{"formula": "Sr₂SH₂", "sg": "P3̄m1", "case": "applied [11̄00]–[0001] shear of +6.75%", "xc": "TPSS", "computed lowest direct bandgap [eV]": 3.208}
{"formula": "TiNbMo₂N₄", "sg": "P3̄m1", "xc": "PBEsol", "remark": "doubtful: the average over energy may be far from the value at the Fermi level itself, and can even change the other way", "electronic DOS in a window of about ±0.4 eV centered on the Fermi energy [states/eV per atom]": 0.518}
{"formula": "TaHfC₂", "sg": "C2/m", "xc": "PBEsol", "electronic DOS in a window of about ±0.4 eV centered on the Fermi energy [states/eV per atom]": 0.272}
{"formula": "TaS₂", "sg": "R3m", "case": "at 6 GPa", "xc": "vdW-DF3-opt2", "average volume per atom [A^3/atom]": 17.5, "experimental value": "TaS2 (Fmm2) at ambient pressure: volume 35.06 Å³/atom (diffraction)"}
{"formula": "Ru5CoAl4", "sg": "P4/mmm", "xc": "PBEsol", "net magnetic moment μ [μB per atom]": 0.15}
{"formula": "SnC", "sg": "P6₃mc", "case": "uniaxial strain ε = -1.6% along [112̄0]", "xc": "r2SCAN", "effective mass of electrons [m_0]": 0.10}
{"formula": "Y₂W", "sg": "I4/mmm", "case": "at 2 GPa", "xc": "HSE03", "remark": "without LO-TO splitting", "ω_max(Γ) [cm^-1]": 184}
{"formula": "BaGe₃Te₄", "sg": "Pm", "case": "(100) in-plane biaxial strain of -0.75%", "xc": "PBEsol", "remark": "doubtful: it relaxed to a cell whose proportions differ from the given one's by over 8%", "effective mass of electrons [m_0]": 0.29}
{"formula": "Sr₂Pb₂Mg₂P₂BiSb", "sg": "Cm", "xc": "PBEsol", "remark": "doubtful", "direction-averaged hole mass mh (harmonic mean) [m_0]": 0.120}
{"formula": "YCuO3", "sg": "R-3c", "xc": "SevenNet-l3i5 (machine-learned potential)", "lowest optical-branch frequency at the BZ center (negative for an imaginary mode) [cm^-1]": -83.61}
{"formula": "wurtzite ZnO", "sg": "P6₃mc", "case": "applied [112̄0]–[11̄00] shear of +1.5%", "xc": "LDA", "computed lowest direct bandgap [eV]": 0.768, "experimental value": "unstrained ZnO (P63mc): band gap 3.4 eV"}
{"formula": "LaAg₂BiS₄", "sg": "P2/m", "xc": "HSE06", "computed lowest direct bandgap [eV]": 1.827}
{"formula": "BiGaO₃", "sg": "P4mm", "xc": "LDA", "effective mass of electrons [m_0]": 0.35}
{"formula": "Pb₂Cd₂SSe₃", "sg": "Cm", "xc": "HSE06", "min. S–1NN distance [angstrom]": 2.789, "distance from sulfur to the furthest atom in its first coordination sphere [angstrom]": 2.991}
{"formula": "MoO3", "sg": "Cc", "xc": "HSE06", "computed E_gap [eV]": 3.43, "experimental value": "MoO3 (orthorhombic alpha-MoO3, Pnma): band gap 3.2 eV"}
{"formula": "rorisite (CaFCl)", "sg": "P4/nmm", "case": "-1.2% biaxial strain in the (001) plane", "xc": "HSE06", "average volume per atom [A^3/atom]": 17.4, "experimental value": "unstrained CaFCl (P4/nmm): volume 17.23 Å³/atom (diffraction)"}
{"formula": "TaW₃Se₈", "sg": "P6̄m2", "xc": "r2SCAN+D3(BJ)", "unit cell dimension a [angstrom]": 3.338, "lattice parameter c [angstrom]": 26.01, "calculated density [g/cm³]": 9.026, "mean nearest-neighbour distance [angstrom]": 2.545, "min. W–1NN distance [angstrom]": 2.538, "distance from tungsten to the furthest atom in its first coordination sphere [angstrom]": 2.538}
{"formula": "BaTi₂GaO₆", "sg": "Cm", "xc": "SevenNet-l3i5 (machine-learned potential)", "bulk modulus B [GPa]": 114}
{"formula": "NiCu₆Zn", "sg": "P4/mmm", "case": "(001) in-plane biaxial strain of +1.5%", "xc": "LDA", "computed E_gap [eV]": 0.00}
{"formula": "Hf₂Zr₂TiSe₁₀", "sg": "R3m", "xc": "PBEsol", "electronic DOS in a window of about ±0.4 eV centered on the Fermi energy [states/eV per atom]": 0.458}
{"formula": "Ba₂CaSb₂", "sg": "P3̄m1", "xc": "WC", "computed E_gap [eV]": 0.21}
{"formula": "Si3GeC2", "sg": "Cmc21", "case": "+1% uniaxial strain along [100]", "xc": "HSE06", "average volume per atom [A^3/atom]": 13.2}
{"formula": "Zr6N6TeS2", "sg": "P-31m", "xc": "PBEsol", "unit cell dimension a [angstrom]": 6.276, "lattice parameter c [angstrom]": 6.602, "calculated density [g/cm³]": 6.070, "mean nearest-neighbour distance [angstrom]": 2.264}
{"formula": "ordered Sr₀.₈Ca₀.₂S", "sg": "I4/mmm", "xc": "LDA", "computed E_gap [eV]": 2.10}